Simulation summary

Ga3N2Sb (space group R3) was studied in BLYP (remark: doubtful: it includes the strain energy of another functional's geometry), where its ΔE_f equals 0.10 eV per atom.
Within r2SCAN, BiS2 (space group C2/m) (at 1 GPa) is found to have an average electron effective mass of 0.45 m_0.
Within PBEsol, BiCaSbZn (space group I4/mmm) (+1% biaxial strain parallel to (100), zero out-of-plane strain) is found to have a D(E) averaged from about 0.2 eV below to about 0.2 eV above E_F of 0.221 states/eV per atom, a strain energy of 1.362 meV per atom and a mean biaxial stress (tension positive) of 0.837 GPa.
InSSbSe2 (space group P3m1) (uniaxially strained by +1% along [11-20], zero transverse strain) was studied in OFR2, where its average electron effective mass equals 0.18 m_0.
Within HSE06, SrPbZn2O2S2 (space group P3m1) is found to have a calculated smallest valence-to-conduction band gap at the same k-point of 3.383 eV.
Br3Se (space group Cm) was studied in r2SCAN+D3(BJ), where its direction-averaged hole mass m_h (harmonic mean) equals 2.771 m_0.
Within PBEsol, O3PtSr (space group P6322) (lattice parameters set to CaPtO3 values) is found to have a calculated energy gap of 2.13 eV.
Experiment gives unstrained WSi2 (I4/mmm) a volume of 13.48 Å³/atom (diffraction). hexagonal WSi2 (space group P6222) (+1% uniaxial strain along [0001]) was studied in vdW-DF3-opt1, where its atomic volume equals 13.6 Å³/atom.
C8H21NO4Te (space group P-1) was studied in r2SCAN+D3(BJ), where its calculated smallest valence-to-conduction band gap at the same k-point equals 3.522 eV.
MoTi2Zn2Zr (space group Cmmm) (uniaxial strain ∥ [001]: +3%) was studied in r2SCAN, where its calculated energy gap equals 0.00 eV.
Within r2SCAN, GeZrF6 (space group Cmme) (remark: doubtful) is found to have an average electron effective mass of 7.40 m_0.
Within PBEsol, Bi2FeO6Sr (space group R3) (parallel magnetic moments) is found to have an atomic volume of 14.5 Å³/atom.
cubic O3SrV was studied in LDA (remark: doubtful: the k-mesh, or the interpolation on it, may be too coarse), where its spin polarisation near the Fermi level equals 10.37 % and its largest local magnetic moment (spin contribution) equals 0.280 Bohr magnetons.
Within LDA, C6H2B2Cl2O4 (space group P-1) (2 GPa) is found to have an average electron effective mass of 1.32 m_0.
V2Ir5Mn (space group Amm2) was studied in BEEF-vdW, where its calculated energy gap equals 0.00 eV.
Within PBEsol, NbTa (space group Pmm2) is found to have an atomic volume of 17.6 Å³/atom.